When BaBiCdF (P4/nmm) (+2% uniaxial strain along [001], other dimensions held) is calculated with r2SCAN, the calculated bandgap is 0.5 eV.

We ran PET-OMAD-S+D3(BJ) (machine-learned potential) on Cu$_{4}$OS (P-43m) (+1% uniaxial strain along [111]) and found that its elastic strain energy is -0.126 meV/atom and its uniaxial normal stress (compression negative) is -0.838 GPa.

We ran rigid-ion Morse (force field) on MgMnO$_{2}$ (P3m1) and found that its bulk elastic modulus is 103 GPa.

When HfSe$_{4}$Sn (P-3m1) (at 6 GPa) is calculated with rev-vdW-DF2, the cell volume per atom is 23 Å³/atom.

When Mg2PbSn2S5 (I4/mmm) (+2% biaxial strain in the (001) plane) is calculated with PBE, the elastic strain energy is 6.771 meV/atom and the average in-plane stress (tensile positive) is 2.299 GPa.

We ran PBE on PtTe (P63/mmc) and found that its ρ is 11.93 g/cm3, its average distance from each atom to its closest neighbor is 2.831 Å, its lattice constant a is 4.295 Å, its cell length c is 5.622 Å and its average distance from the Pt site to its 6 nearest neighbors is 2.837 Å. In experiments on it, a = 4.111, c = 5.446 Å (diffraction).

When Al$_{2}$AsInP$_{2}$ (P3m1) is calculated with GW (G0W0@PBE), the calculated bandgap is 1.2 eV.

When Al$_{2}$NP (R3m) (+3% biaxial strain in the (0001) plane) is calculated with PBEsol (remark: without LO-TO splitting), the highest Γ-point phonon frequency is 640 cm-1.

We ran PBE on Al3As2Sb (P3m1) (remark: without LO-TO splitting) and found that its highest Γ-point phonon frequency is 359 cm-1.

When BaSrMn2O6 (P-6m2) is calculated with r2SCAN (remark: not the ground state; doubtful: it includes the strain energy of another functional's geometry), the formation energy per atom is -2.6 eV/atom.

We ran PBE on Mg$_{2}$O$_{6}$SnTi (R3) and found that its electron effective mass is 0.79 m₀.

When La$_{2}$Na$_{2}$O$_{10}$Si$_{3}$ (I4/mmm) (-0.8% biaxial strain in the (001) plane) is calculated with r2SCAN, the cell volume per atom is 11 Å³/atom.